Computed values

formula	space group	case	theory	remark	result	expt.
Al3BSb2As2	Pmm2	-	PBE+D3	doubtful	shear modulus (Hill average) 38.99 GPa; Young's modulus (Hill average) 97.92 GPa; Poisson's ratio (Hill average) 0.256; Vickers hardness (empirical estimate) 5.887 GPa; longitudinal speed of sound in a polycrystal 5.289 km/s; transverse speed of sound in a polycrystal 3.030 km/s	-
beta′-AgMg	-	(111) biaxial strain, ε = +1.5%	SevenNet-0 (machine-learned potential)	without LO-TO splitting	top optical phonon 182 cm-1	-
Co₄RuSi₁₀	C2/m, no. 12	-	DFT-PBE	-	lattice constant a 12.24 Å; lattice constant b 3.809 Å; lattice constant c 9.216 Å; density 5.182 g/cm³; mean distance to the nearest neighbour 2.306 Å; β of the conventional cell 112.9 °	-
Zr₂O₃Te	Pmm2, no. 25	-	DFT-PBEsol	-	calculated smallest direct gap 0.557 eV	-
Ga₇P₃Sb₄	R3m, no. 160	-1% uniaxial strain parallel to [0001]	DFT-PBEsol	-	mean transverse strain 0.209 %	-
rock-salt RbCl	Fm-3m	+3% biaxial strain in the (001) plane, other dimensions held	DFT-PBEsol	without LO-TO splitting	top optical phonon 117 cm-1	RbCl (Fm-3m): highest zone-centre phonon 118 cm⁻¹ (film, far-infrared transmission)
HgCdSeTe	P3m1, no. 156	-	PET-OMat-S (machine-learned potential)	-	elastic constant C44 11.91 GPa; Poisson's ratio (Hill average) 0.334; longitudinal speed of sound in a polycrystal 2.936 km/s; transverse speed of sound in a polycrystal 1.468 km/s; elastic Debye temperature 152.2 K	-
InAuTe₂	P6̄m2, no. 187	-	LAK	-	density of states within about 0.4 eV of the Fermi level 0.458 states/eV per atom	-
Ge₃Si	P3m1, no. 156	-	PET-OMAD-S (machine-learned potential)	-	volume 22.0 Å³/atom	-
CdSeMoO6	-	sheet	HSE06@PBE	-	calculated smallest direct gap 5.085 eV	-
Ge₂As₂STe₄	Cm, no. 8	-	PET-OMAD-S (machine-learned potential)	-	volume 26.0 Å³/atom	-
Pb2SeTe	R-3m	-	DFT (LDA)	-	lowest optical phonon at the zone centre (negative if imaginary) 30.03 cm⁻¹	-
WSn2S2Se4	P3m1	-	DFT (LDA)	-	density of states within about 0.2 eV of the Fermi level 0.217 states/eV per atom	-
MoSnS₄	P6̄m2, no. 187	+1.5% biaxial strain in (0001), no Poisson relaxation	DFT (LDA)	without LO-TO splitting	top optical phonon 416 cm-1	-
MgO	-	(111) biaxial strain, ε = +1.2%	RPBE	-	volume 10.3 Å³/atom	unstrained MgO (Fm-3m): volume 9.33 Å³/atom (298 K, diffraction)
2H-WSe₂	-	(0001) biaxial strain, ε = +0.5%	DFT (LDA)	without LO-TO splitting	top optical phonon 309 cm-1	unstrained WSe2 (P63/mmc): highest zone-centre phonon 310 cm⁻¹ (resonant Raman scattering)
TiHfS₄	P2₁/m, no. 11	-	DFT-PBE	-	calculated band gap 0.68 eV	-
In₂Ag₃Au	P6̄m2, no. 187	+3.6% biaxial strain in (0001), no Poisson relaxation	DFT-PBEsol	-	mean distance to the nearest neighbour 2.829 Å; shortest distance from Ag to its first shell of neighbours 2.827 Å; longest distance from Ag to its first shell of neighbours 3.176 Å	-
HfZrPb₂O₆	P4/mmm, no. 123	-	DFT-PBE	doubtful	hole mass (harmonic mean over directions) 1.691 m_e	-
Ge₃SiO₈	P2, no. 3	(001) biaxial strain, ε = -1%	PET-OMat-S (machine-learned potential)	-	energy relative to the unstrained cell 2.555 meV/atom; mean in-plane stress, positive in tension -4.589 GPa	-
β-AlCo	-	-	DFT-PBE	-	bulk modulus 181 GPa	bulk modulus 162 GPa (CsCl type)
GeSiO₄	C222₁, no. 20	-	PBE0	-	calculated band gap 7.10 eV	-
PbAgAu₄La₂	R3̄m, no. 166	-	DFT-PBE	-	energy of formation -0.63 eV/atom	-
InS	-	2D form	optB88-vdW	-	electron affinity 4.91 eV	-